When strontium bismuth iron oxide (Sr₂BiFeO₆) (space group Fm3̄m) is calculated with r²SCANh, the V/N is 13 Å3/atom.
When BeB₂C₂ (space group Pmmn) is calculated with r²SCAN+rVV10, the V/N is 8 Å3/atom.
We ran HSEsol on Bi2IBr (space group C2/m) and found that its V/N is 37 Å3/atom.
We ran r²SCAN+rVV10 on cesium palladium bromide (Cs₄PdBr₂) (space group Cmmm) and found that its V/N is 53 Å3/atom.
We ran r²SCAN+U on iron aluminum oxide (FeAlO₃) (space group R32) and found that its V/N is 9 Å3/atom. In the lab, FeAlO3 (Pna21) shows a volume of 9.85 Å³/atom (298 K, diffraction).
We ran r²SCAN on BaB₂O₃F₂ (space group P6₃cm) and found that its V/N is 11 Å3/atom.
We ran r²SCAN on cobalt nickel hydride (Co₂Ni₇H) (space group P3̄1m) and found that its V/N is 10 Å3/atom.
When intermetallic K₂CaBi₃ (space group P6₃/mmc) (non-spin-polarized) is calculated with GGA-PBE, the V/N is 36 Å3/atom.
When RbZn₄SbAs₂ (space group P4/nmm) is calculated with r²SCAN, the V/N is 24 Å3/atom.
When Cs3PaO4 (space group Pmm2) is calculated with r²SCAN, the V/N is 24 Å3/atom.
When CrAs₂O₇ (space group P1̄) is calculated with r²SCAN+U, the V/N is 13 Å3/atom.
When Cu(OH)Cl (space group P2₁) is calculated with r²SCAN+rVV10, the V/N is 13 Å3/atom. As measured, Cu(OH)Cl (P21/c) has a volume of 12.85 Å³/atom (diffraction).
We ran r²SCAN on Li2CoGe (space group F-43m) and found that its V/N is 13 Å3/atom.
We ran HSEsol on Zn2GeSe4 (space group I-4) and found that its V/N is 23 Å3/atom.
We ran r²SCAN on Cs2TlCuF6 (space group C2/m) and found that its V/N is 19 Å3/atom.
When MgB₂O₄ (space group P2₁/c) is calculated with r²SCAN, the V/N is 9 Å3/atom.